First-principles data

| compound | symmetry | functional | remark | result | measured |
|---|---|---|---|---|---|
| La6 Mo1 O12 | R-3 | r2SCAN+U | - | theoretical minimum direct band gap 2.86 eV | - |
| ilmenite-type potassium metaantimonate | - | HSE06 | - | theoretical minimum direct band gap 4.91 eV; crystal density 4.49 g cm⁻³; decomposition energy ΔEd (compound minus competing phases) -82 meV/atom | - |
| calcium nitride chloride (Ca2NCl) | R-3m | HSE06 | - | theoretical minimum direct band gap 3.56 eV; crystal density 2.82 g cm⁻³; decomposition energy ΔEd (compound minus competing phases) -119 meV/atom | - |
| CdGeSbP | Cc | HSE06 | - | theoretical minimum direct band gap 0.79 eV | - |
| ordered Mg0.5Zn0.5Se | Pmn21 | HSE06 | - | theoretical minimum direct band gap 2.93 eV | - |
| Ba2 Cl1 F7 Zn2 | P21/m | HSE06 | - | theoretical minimum direct band gap 6.23 eV; theoretical band gap with SOC 6.19 eV; crystal density 4.93 g cm⁻³; decomposition energy ΔEd (compound minus competing phases) 2 meV/atom | - |
| Cd2OSe | I-42d | HSE06 | - | theoretical minimum direct band gap 0.84 eV; theoretical band gap with SOC 0.81 eV | - |
| O12 Sc6 W1 | R-3 | HSE06 | - | theoretical minimum direct band gap 4.84 eV | - |
| Mo1 O3 Y1 | Pnma | HSE06 | - | theoretical minimum direct band gap 2.62 eV | - |
| ScSbS3 | P21/m | HSE06 | - | theoretical minimum direct band gap 2.06 eV; theoretical band gap with SOC 1.78 eV | - |
| Ba1 Cs2 O7 P2 | P21/c | HSE06 | - | theoretical minimum direct band gap 6.60 eV | - |
| Ge1 Hf1 Te3 | Pnma | r2SCANh | - | theoretical minimum direct band gap 0.75 eV; theoretical band gap with SOC 0.56 eV; crystal density 6.29 g cm⁻³; decomposition energy ΔEd (compound minus competing phases) 26 meV/atom | - |
| Ge1 Li2 Pb1 S4 | I-42m | HSE06 | - | theoretical minimum direct band gap 3.08 eV; theoretical band gap with SOC 2.15 eV | band gap = 2.41 eV (tetragonal) |
| Cu1 Ga1 Ge1 S4 | I-4 | HSE06 | - | theoretical minimum direct band gap 2.88 eV; theoretical band gap with SOC 2.88 eV | - |
| Au1 O6 Sm3 | P-1 | r2SCANh | 4f levels left out | theoretical minimum direct band gap 3.19 eV | - |
| Br3 Na1 Sr1 | R-3 | HSE06 | - | theoretical minimum direct band gap 5.63 eV; theoretical band gap with SOC 5.48 eV | - |
| β-Ca2SiO4 | P21/c | HSE06 | - | theoretical minimum direct band gap 6.74 eV | - |
| In4 Sn1 Te7 | Pmn21 | HSE06 | - | theoretical minimum direct band gap 1.53 eV; theoretical band gap with SOC 1.43 eV | - |
| scheelite-type KTcO4 | I41/a | HSE06 | - | theoretical minimum direct band gap 4.72 eV; theoretical band gap with SOC 4.72 eV | - |
| Ba3Y4O9 | R32 | HSE06 | - | theoretical minimum direct band gap 4.82 eV | Ba3Y4O9 (R3): band gap = 5.59 eV (powder, diffuse reflectance) |
| Zn2GaO2N | Cmc21 | HSE06 | - | theoretical minimum direct band gap 2.61 eV; theoretical band gap with SOC 2.60 eV; crystal density 5.79 g cm⁻³; decomposition energy ΔEd (compound minus competing phases) 19 meV/atom | - |
| ordered Ra2Ge0.5Si0.5Se4 | Pmc21 | HSE06 | - | theoretical minimum direct band gap 2.55 eV | - |
| Ca2 O4 Pt1 | Cmmm | HSE06 | - | theoretical minimum direct band gap 3.43 eV; theoretical band gap with SOC 3.15 eV | - |
| Na3Co2SbO6 | C2/m | HSE06 | - | theoretical minimum direct band gap 3.09 eV | - |
| BaAg2Te2 | Pnma | HSE06 | - | theoretical minimum direct band gap 1.48 eV; theoretical band gap with SOC 1.31 eV | - |
| As3 Ge3 K1 | Pnma | HSE06 | - | theoretical minimum direct band gap 1.30 eV; theoretical band gap with SOC 1.16 eV | - |
| Ga2 Ge1 Se1 | I-42d | HSE06+D3 | - | theoretical minimum direct band gap 1.38 eV; theoretical band gap with SOC 1.27 eV; crystal density 5.24 g cm⁻³; decomposition energy ΔEd (compound minus competing phases) 10 meV/atom | - |
| defect chalcopyrite zinc indium selenide | - | HSE06 | - | theoretical minimum direct band gap 1.94 eV; theoretical band gap with SOC 1.80 eV | smallest direct gap = 1.82 eV (thiogallate, 300 K, optical), band gap = 1.82 eV (defect chalcopyrite, 298 K) |
| Al1 Ga2 Sb3 | I-4m2 | HSE06 | - | theoretical minimum direct band gap 1.12 eV; theoretical band gap with SOC 0.88 eV | - |
| Bi1 Cu1 P2 S6 | P-1 | HSE06 | - | theoretical minimum direct band gap 1.92 eV; theoretical band gap with SOC 1.53 eV | - |
| ordered MgSe0.5S0.5 | P-4m2 | HSEsol | - | theoretical minimum direct band gap 3.74 eV; theoretical band gap with SOC 3.63 eV; crystal density 2.75 g cm⁻³; decomposition energy ΔEd (compound minus competing phases) 55 meV/atom | - |
| ordered Ag2Te0.5Se2.5 | P-1 | HSE06 | - | theoretical minimum direct band gap 1.10 eV | - |